DFT results

| formula | symmetry | system | theory | result | expt. |
|---|---|---|---|---|---|
| AcNaSe2Sr2Te2 | P2/m, monoclinic | - | HSE06 | computed direct band gap 2.117 eV | - |
| CdIn2O6Sn | R3, rhombohedral | +3% uniaxial strain along [1-100], other dimensions held | LDA | computed direct band gap 0.838 eV | - |
| FeAs2 | Pnnm | at 8 GPa | r²SCAN | computed direct band gap 0.732 eV | - |
| O4SiSn | P21/c, monoclinic | - | HSE06 | computed direct band gap 4.121 eV | - |
| Ca3SiO | Imma | - | HSE06 | computed direct band gap 0.530 eV | band gap = 0.87 eV (powder, diffuse reflectance) |
| baddeleyite-type NbNO | P21/c | +0.5% biaxial strain in the (010) plane | HSE06 | computed direct band gap 3.012 eV; elastic strain energy 0.800 meV/atom; mean biaxial stress (tension positive) 2.414 GPa | NbNO (P21/c): band gap = 2.1 eV (film) |
| C3GeSn2 | P3m1, trigonal | - | HSE06 | computed direct band gap 2.068 eV | - |
| Al3Cd2InO8 | R-3m, rhombohedral | - | r²SCAN | computed direct band gap 2.678 eV | - |
| Cd4MgS6Zn | P3m1, trigonal | - | N12-SX | computed direct band gap 2.640 eV | - |
| La3YS6 | P3m1 | - | r²SCAN | computed direct band gap 2.627 eV | - |
| Na2Se | P-3m1, trigonal | - | rSCAN | computed direct band gap 1.793 eV | - |
| Al3Ga2N5 | I4/mmm, tetragonal | +1.2% shear strain between [110] and [001] | HSE06 | computed direct band gap 4.247 eV | Al3Ga2N5 (alloy, P63mc): band gap = 5.0 eV (film, 10 K, band-edge photoluminescence peak) |
| HgMgPb2Te4 | Pm, monoclinic | - | vdW-DF2 | computed direct band gap 0.651 eV | - |
| Mg2SSe | R-3m | -3% biaxial strain in the (0001) plane | LDA | computed direct band gap 2.624 eV | - |
| B2NP | Pmn21, orthorhombic | at 9 GPa | r²SCAN | computed direct band gap 0.919 eV | - |
| MgO2Zn | R-3m, rhombohedral | +5.4% shear strain between [0001] and [11-20] | optB86b-vdW | computed direct band gap 3.000 eV | MgO2Zn (alloy, P63mc): band gap = 4.5 eV (film) |